Calculated properties

With PET-MAD-S 1.6 (machine-learned potential), we obtain for orthorhombic FrK<sub>3</sub>Br<sub>4</sub> (Cmmm) (remark: without LO-TO splitting) an ω<sub>max</sub>(Γ) of 130 cm^-1.

With r²SCAN, we obtain for tetragonal Ba<sub>2</sub>Cu<sub>2</sub>CoO<sub>2</sub>S<sub>2</sub> (I4/mmm) (at 12 GPa) (remark: without LO-TO splitting) an ω<sub>max</sub>(Γ) of 588 cm^-1.

Calculations on tetragonal HgZn<sub>3</sub>O<sub>4</sub> (P-4m2) with MACE-MPA-0 (machine-learned potential) (remark: without LO-TO splitting) yield an ω<sub>max</sub>(Γ) of 493 cm^-1.

Calculations on monoclinic InAl<sub>7</sub>N<sub>5</sub>AsP<sub>2</sub> (Pm) with SOGGA11 (remark: without LO-TO splitting) yield an ω<sub>max</sub>(Γ) of 725 cm^-1.

With r²SCAN, we obtain for GeSi5C2 (Pmm2) (+3.6% uniaxial strain along [100], other dimensions held) (remark: without LO-TO splitting) an ω<sub>max</sub>(Γ) of 646 cm^-1.

With r²SCAN, we obtain for orthorhombic LaLuSe<sub>3</sub> (Pnma) (remark: without LO-TO splitting) an ω<sub>max</sub>(Γ) of 208 cm^-1.

Calculations on orthorhombic Ca<sub>2</sub>NiPtIn<sub>4</sub> (Amm2) with GGA-PBEsol (remark: without LO-TO splitting) yield an ω<sub>max</sub>(Γ) of 196 cm^-1.

As measured, BN (hexagonal, AA' stacking, P63/mmc) has a highest zone-centre phonon of 1367 cm⁻¹ (infrared spectroscopy). With rVV10, we obtain for BN (Fmm2) (remark: without LO-TO splitting) an ω<sub>max</sub>(Γ) of 1323 cm^-1.